| Crystal | Space group | Case | measured | Functional | Remark | Result |
|---|---|---|---|---|---|---|
| Ni2CuSn | Pm-3m | - | - | r2SCAN | doubtful: it includes the strain energy of another functional's geometry | E$_{f}$ 0.02 eV atom⁻¹ |
| monoclinic TiWO$_{4}$ | P2$_{1}$/c, No. 14 | -2% [100] uniaxial strain | - | PBE | - | longest Ti–X distance (X = first-shell neighbor) 2.035 Å; average strain perpendicular to the loading direction 0.802 % |
| hexagonal AlHf | P-6m2, No. 187 | +1% [1-100] uniaxial strain | - | PET-OMat-S (machine-learned potential) | - | volume per atom 19.7 Å³/atom |
| orthorhombic SnTiBa$_{2}$O$_{6}$ | Pmm2, No. 25 | (010) plane strained biaxially by +1% | - | HSE06 | - | calculated E$_{gap}$ 3.56 eV |
| orthorhombic Zn$_{3}$Ni$_{10}$Si$_{3}$ | Amm2, No. 38 | - | - | r2SCAN | - | density of states within about 0.4 eV of the Fermi energy 0.482 states/eV per atom |
| hexagonal Ru$_{4}$GeSi | P-6m2, No. 187 | pressure: 4 GPa | - | PBEsol | doubtful | magnetization M 0.11 μB/atom |
| PbAu2Se4 | I41/a | - | - | LDA | - | crystal density 9.296 g/cm^3; ⟨d$_{NN}$⟩ 2.543 Å; a 7.182 Å; c lattice constant 12.70 Å; average nearest-neighbor distance at the 8-coordinate Pb site 3.067 Å |
| rhombohedral AlAgAu | R3m, No. 160 | +2.4% shear deformation between [0001] and [11-20] | - | PET-OMat-S (machine-learned potential) | - | strain energy per atom 1.191 meV/atom; tangential stress 0.906 GPa |
| CaLa2Se4 | I-42d | - | - | PBEsol | - | static k value 20.4 |
| orthorhombic TiZrSi$_{2}$ | Pmn2$_{1}$, No. 31 | - | - | PBE | - | a 3.727 Å; cell length b 6.771 Å; c lattice constant 5.184 Å; crystal density 4.957 g/cm^3; ⟨d$_{NN}$⟩ 2.544 Å; shortest Ti nearest-neighbour distance 2.590 Å |
| rhombohedral In$_{7}$P$_{2}$As$_{5}$ | R3m, No. 160 | - | - | PBE | - | a 4.330 Å; c lattice constant 74.23 Å; crystal density 5.126 g/cm^3; ⟨d$_{NN}$⟩ 2.636 Å |
| Cu2InAlO4 | P-3m1 | - | - | SevenNet-0 (machine-learned potential) | without LO-TO splitting | highest Γ-point phonon frequency 741 cm⁻¹ |
| B1 BaS | - | - | highest zone-centre phonon = 150 cm⁻¹ (infrared reflection TO mode) | PBEsol | without LO-TO splitting | highest Γ-point phonon frequency 145 cm⁻¹ |
| HfPtS4 | P2/m | - | - | LDA | - | effective mass of electrons 0.43 m_0 |
| TaPtS3Se | - | sheet, -1% biaxial strain in its plane | - | r2SCAN | doubtful | work function Φ 4.98 eV |
| CsKCrF6 | P63mc | - | - | r2SCAN | - | magnetization M 0.22 μB/atom |
| tetragonal TiZrBa$_{2}$O$_{6}$ | P4mm, No. 99 | (110) plane strained biaxially by -2% | - | PET-OMAD-S (machine-learned potential) | without LO-TO splitting | highest Γ-point phonon frequency 768 cm⁻¹ |
| Ti2NbCo8Cu | Pmm2 | -2% biaxial strain in the (001) plane | - | LDA | - | density of states within about 0.4 eV of the Fermi energy 1.328 states/eV per atom |
| rhombohedral Pt$_{4}$S$_{4}$SeTe$_{3}$ | R3m, No. 160 | - | - | PBE | - | effective mass of electrons 0.35 m_0 |
| monoclinic Al$_{4}$In$_{2}$N$_{3}$As$_{3}$ | Cm, No. 8 | - | - | r2SCAN | - | E$_{f}$ -0.59 eV atom⁻¹ |
| L12 Cu3Ag | Pm-3m | +1% biaxial strain in the (001) plane | - | LDA | doubtful | ⟨v$_{F}$⟩ 8.522 10⁵ m/s |
| MgS | F-43m | - | MgS (Fm-3m): bulk modulus = 78.9 GPa | PBE+SOC | - | bulk modulus B$_{0}$ 53 GPa |
| tetragonal ZnCdMg$_{2}$O$_{4}$ | P4/mmm, No. 123 | (100) plane strained biaxially by -1% | - | PBE | - | lowest ω$_{opt}$(Γ) (< 0 if imaginary) 90.33 cm⁻¹ |
| orthorhombic Fe$_{2}$CaTe$_{4}$ | Imma, No. 74 | - | - | MACE-MPA-0 (machine-learned potential) | doubtful: it relaxed to a cell whose proportions differ from the given one's by over 8% | G$_{Hill}$ 8.99 GPa; Young's modulus (Voigt–Reuss–Hill average) 25.03 GPa; VRH Poisson's ratio 0.392; longitudinal wave velocity of the polycrystalline aggregate 3.027 km s⁻¹; v$_{t}$ (polycrystal) 1.277 km s⁻¹; θ$_{D}$ from elastic constants 140.7 K |
| α-Si$_{3}$N$_{4}$ | - | - | Si3N4 (amorphous): electron mass = 0.5 m_e (film, approximate value) | r2SCAN | - | effective mass of electrons 0.69 m_0 |
| tetragonal NbSrO$_{2}$S | P4/mmm, No. 123 | - | - | LDA | - | elastic tensor component C$_{33}$ 249.2 GPa; elastic tensor component C$_{44}$ 29.22 GPa; VRH Poisson's ratio 0.298; longitudinal wave velocity of the polycrystalline aggregate 6.820 km s⁻¹; v$_{t}$ (polycrystal) 3.659 km s⁻¹; θ$_{D}$ from elastic constants 486.6 K |
| KSn2AsF2 | P-6m2 | at 2 GPa | - | PET-OMat-S (machine-learned potential) | - | volume per atom 21.9 Å³/atom |
| VGeSi | F222 | +1.6% biaxial strain in the (010) plane | - | PBE | - | volume per atom 14.1 Å³/atom |
| ZrHfS$_{4}$ | - | two-dimensional structure, strained +0.75% along both in-plane axes | - | MACE-MPA-0+D3(BJ) (machine-learned potential) | - | strain energy per atom 1.337 meV/atom; mean normal membrane stress (tension positive) 0.734 N/m |
| orthorhombic Ni$_{3}$CoSi$_{8}$ | Cmmm, No. 65 | under biaxial strain of +3% in the (001) plane, other dimensions fixed | - | GFN1-xTB (tight binding) | - | strain energy per atom 16.86 meV/atom; half-trace of the in-plane stress tensor (compression negative) 5.694 GPa |
| monoclinic ZnCdO$_{2}$ | Cm, No. 8 | (001) plane strained biaxially by +0.75% | - | PBE | - | strain energy per atom 0.526 meV/atom; half-trace of the in-plane stress tensor (compression negative) 0.864 GPa |
| Ge3Si5 | P3m1 | - | - | MACE-MPA-0 (machine-learned potential) | - | volume per atom 21.6 Å³/atom |